First-principles data

compound, space group, system, measured, functional, remark, result
GaAl3P2As2, P-4m2, "neutral Al-on-As antisite, 32-atom cell", -, WC, "doubtful: the moment doesn't fit the electron count, so bands are partly filled on this k-mesh", net spin moment of the cell 0.626 μB; largest spin moment on one atom 0.078 μB
tetragonal YNbO4, I41/a, "(001) surface, 8.2 Å film", -, HSE06, -, mean distance to the nearest neighbour 1.918 Å; distance between the film's outermost nuclei 7.311 Å; shortest distance between two atoms 1.818 Å
Au4GaSnSb2, I4/mmm, "neutral Sb vacancy, 32-atom cell", -, LDA, -, density of states within about 0.4 eV of the Fermi level 0.438 states/eV per atom
BaRuO3, P6_3mc, -, BaRuO3 (R-3m): volume 13.78 Å³/atom (diffraction), PBEsol, -, volume 14.2 Å³/atom
Al8P3As4Sb, Pm, "neutral As vacancy (VAs) (site 3 of 4), cell size N_atoms = 64", -, LDA, -, computed gap between filled and empty levels 0.026 eV
MnAg8Cu2, C2/m, -, -, r2SCAN, -, volume 16.1 Å³/atom
Rh3Ga, I4/mmm, "(100) surface, 5.7 Å film", -, r2SCAN, -, density of states within about 0.2 eV of the Fermi level 1.108 states/eV per atom
PdNi5, P-6m2, "(11-20) surface plane, 6.3 Å thick", -, PBEsol, -, density of states within about 0.2 eV of the Fermi level 1.757 states/eV per atom; spin polarisation near the Fermi level -75.28 %; largest spin moment on one atom 0.814 μB
Ta4SiC2, Cmcm, "neutral H interstitial, 42-atom cell, from the pure elements", -, r2SCAN+SOC, -, formation energy 0.46 eV
MoRh4, I4/m, -, -, PBEsol, -, elastic constant C33 440.3 GPa; elastic constant C44 203.0 GPa; Poisson's ratio (Hill average) 0.275; longitudinal speed of sound in a polycrystal 6.440 km/s; transverse speed of sound in a polycrystal 3.587 km/s; elastic Debye temperature 495.7 K
La2MnIr3, R-3m, "Ag dopant on an Ir site (AgIr), 1/12 substitution", -, r2SCAN+rVV10, -, density of states within about 0.4 eV of the Fermi level 0.649 states/eV per atom; spin polarisation near the Fermi level -6.37 %; net spin moment of the cell 14.04 μB; largest spin moment on one atom 3.728 μB
InGaNAs, R3m, "(11-20) surface plane, 5.6 Å thick", -, HISS, -, ionization potential 5.55 eV